HSE gives Sn$_{2}$Ca$_{4}$S$_{3}$O$_{5}$ (Pm) (+1% biaxial strain in the (001) plane, other dimensions held) a calculated band-gap energy of 1.86 eV.
In experiments on Li3PO4 (Pnma), the optical gap is 8.37 eV (single crystal, 78 K, optical absorption edge at K = 100 cm-1). GW (G0W0 from PBEsol) gives beta-lithium orthophosphate a calculated minimum direct band gap of 9.061 eV.
B1WC gives CoBaSe$_{2}$O$_{8}$ (R$\bar{3}$) (spins up-up-down) a net magnetic moment μ of 0.08 Bohr magnetons per atom.
In experiments on C4H10N4O2 (P21/c), the volume is 8.16 Å³/atom (173 K, diffraction). rVV10 predicts that C4H10N4O2 (P21/c) has a volume per atom of 8.0 Å³ per atom.
GGA-PBEsol gives Nb$_{3}$HfN$_{2}$ (P4mm) (on the lattice of HfW3N2) an incompressibility of 311 GPa.
GW (G0W0 from HSE06) gives WLiAgO$_{4}$ (I$\bar{4}$) a calculated band-gap energy of 5.01 eV.
HSE03 predicts that CuMn$_{4}$Te$_{8}$ (F$\bar{4}$3m) has a max. atomic spin moment m$_{s}$ of 4.072 μ_B.
r²SCAN predicts that AuAg$_{2}$Pt$_{3}$Mg$_{6}$Ba$_{3}$ (Fmm2) (-3% biaxial strain in the (010) plane) has an a of 6.094 Å, a length of lattice vector b of 19.51 Å, a unit cell dimension c of 11.93 Å, a crystallographic density D$_{x}$ of 7.288 g/cm³, an average nearest-neighbor distance of 2.825 Å and a smallest first-neighbour distance of gold of 2.770 Å.